C2 Ge1 Si2 Sn1 (P3m1, #156), neutral vacant tin site (VSn), 24-atom supercell, elemental reference states by revTPSS (remark: doubtful: it includes the strain energy of another functional's geometry) → defect formation energy 3.6 eV
platinum disulfide (P-3m1, #164), isolated sheet, 2L by DFT (r2SCAN) → calculated band gap 0.9 eV [lab value: PtS2 (P-3m1): optical gap 1.6 eV (nanostructure, 1 layer)]
Ga1 In1 Se1 Te1 (P3m1, #156), substitutional silicon on the gallium site (SiGa) (next to 1 In and 3 Te), on 1 of 8 sublattice sites by PBE+D3(BJ) → lattice constant a 4.053 Å, lattice constant c 16.48 Å, mean distance from the doped site to its 4 nearest neighbours 2.608 Å, change in volume per atom -0.160 %
Be8 Cd1 Cu2 Mg1 (P-4m2, #115), substitutional nickel on the copper site (NiCu), on 1 of 8 sublattice sites by DFT (r2SCAN) → density of states within about 0.4 eV of the Fermi level 0.147 states/eV per atom
Ga1 In3 Se3 Te1 (Cm, #8), isolated sheet, 2L by PBE+D3(BJ) (remark: doubtful) → electron affinity 4.6 eV
Hg1 K2 O2(110) (I4/mmm, #139), 8.3-Å-thick slab by DFT (LDA) (remark: doubtful: it includes the strain energy of another functional's geometry) → surface energy 0.3 J/m²
Fe1 Ni1 Si4 (R-3m, #166) by DFT-PBE → lattice constant a 3.809 Å, lattice constant c 18.74 Å
C1 Ge1 Si3 Sn1 (Cm, #8) by PET-OMat-S (machine-learned potential) → shear modulus (Hill average) 38.12 GPa, Young's modulus (Hill average) 99.11 GPa, highest zone-centre vibration of the computed cell 692.2 cm⁻¹, Poisson's ratio (Hill average) 0.300, Vickers hardness (empirical estimate) 5.756 GPa, longitudinal speed of sound in a polycrystal 5.673 km/s
Hf2 O8 Si1 Sn1 (I-4m2, #119), substitutional boron on the silicon site (BSi), on 1 of 4 sublattice sites by mBJ → net spin moment of the cell 1 μB, largest spin moment on one atom 0.254 μB
Sc4 Se1 Te5 (Cm, #8), isolated sheet, 1 monolayer by DFT (LDA) → electron affinity 5.2 eV
F4 Hg1 Zn1(100) (Cmmm, #65), 14.0-Å-thick slab by PET-MAD-S 1.6 (machine-learned potential) → surface energy 0.4 J/m²
Cd1 Mg1 O4 Zn2(11-20) (P3m1, #156), 5.0-Å-thick slab by DFT-PBEsol → calculated band gap 1.6 eV
wurtzite silicon carbide(11-20), H-terminated 7.7 Å slab by DFT-PBEsol → distance between the film's outermost nuclei other than H 6.135 Å, shortest distance between two atoms other than H 1.874 Å
As2 Mg1 Sn1(11-20) (R3m, #160), 8.6-Å-thick slab by revPBE (remark: doubtful: it includes the strain energy of another functional's geometry) → surface energy 0.4 J/m²
YAl2Ge2 (P-3m1), Sb substituting for Ge, 1 in 12 by DFT (r2SCAN) → lattice constant a 4.284 Å, lattice constant c 6.626 Å, mean distance from the doped site to its 4 nearest neighbours 2.724 Å, change in volume per atom 2.287 %
Be1 Ti1 (Imma, #74) by TPSS → density of states within about 0.4 eV of the Fermi level 0.756 states/eV per atom
indium oxide(001) (C2/m, #12), 6.6-Å-thick slab by DFT-PBEsol → calculated smallest direct gap 1.016 eV [lab value: bulk In2O3 (Ia-3): optical gap 3.7 eV]
Pt1 S2 Se2 Sn1 (P2/m, #10), isolated sheet, 2L by r²SCAN+rVV10 (remark: doubtful) → hole mass (harmonic mean over directions) 0.892 m_e
Ge2 Si2 V1 W1(010) (Cmmm, #65), 4.0-Å-thick slab by WC → work function 4.4 eV
Ge1 Se2 Sn1 (Pmc2_1, #26), isolated sheet, 1 monolayer by rev-vdW-DF2 → mean distance to the nearest neighbour 2.625 Å, height between the outermost atoms 2.703 Å, lattice constant a 4.090 Å, lattice constant b 4.396 Å
Al3 As2 P1 (Imm2, #44), neutral vacant aluminum site (VAl) (next to 2 As and 2 P), 30-atom supercell, elemental reference states by DFT-PBE → defect formation energy 4.6 eV
Hf6 O1 (P-31c, #163), neutral interstitial hydrogen (H_{i}), in the hafnium-rich limit, using a cell of 42 atoms by PET-OMat-S (machine-learned potential) → defect formation energy -0.4 eV
wurtzite boron phosphide (P6_3mc, #186), neutral vacant boron site (VB), periodic cell with 36 atoms by DFT-PBE (remark: doubtful: the moment doesn't fit the electron count, so bands are partly filled on this k-mesh) → calculated widest gap near the Fermi level 0.564 eV, calculated gap between filled and empty levels 0.000 eV [lab value: undoped BP (adamantine, F-43m): band gap 2.0 eV (300 K)]
Mg2 Si2 Zn1(001) (P2/c, #13), 13.3-Å-thick slab by PBE+D4 → work function 3.7 eV
zinc-blende SnGe(110), H-terminated 8.6 Å slab by DFT-PBE → calculated smallest direct gap 0.533 eV
ZrTiTe4 (P2/m) by PBE+D3(BJ) → lattice constant a 6.426 Å, lattice constant b 3.773 Å, lattice constant c 6.570 Å, density 6.771 g/cm³, mean distance to the nearest neighbour 2.788 Å, β of the conventional cell 90.14 ° [lab value: c = 6.55 Å (X-ray diffraction, on the paper's own axes)]
2H-tin disulfide (P-3m1, #164), isolated sheet, 2L by HSE06@PBE → calculated smallest direct gap 2.544 eV [lab value: bulk SnS2 (CdI2 type (C6), P-3m1): smallest direct gap 2.88 eV (direct transition, optical absorption)]
spinel ZnCo2S4, neutral vacant cobalt site (VCo), 28-atom supercell, elemental reference states by DFT-PBE → defect formation energy 3.2 eV
MoO3-II (P21/m), sheet, 2 layers by DFT-PBEsol → electron affinity 6.7 eV [lab value: MoO3 (Pnma): electron affinity 6.4 eV]
monoclinic sodium nickel oxide(100), 5.0-Å-thick slab by vdW-DF-cx → ionization potential 6.3 eV
α-Ga2O3 (R-3c), (0001) surface, 4.5 Å film by r²SCAN+rVV10 → electron affinity 3.5 eV [lab value: Ga2O3 (β): electron affinity 4 eV (bulk)]
Pt5 Ru3 (C2/m, #12), neutral vacant ruthenium site (VRu) (next to 5 Pt and 7 Ru), periodic cell with 24 atoms by DFT-PBEsol → mean outward shift of the defect site's first shell of neighbours -0.017 Å, largest shift of a host atom 0.056 Å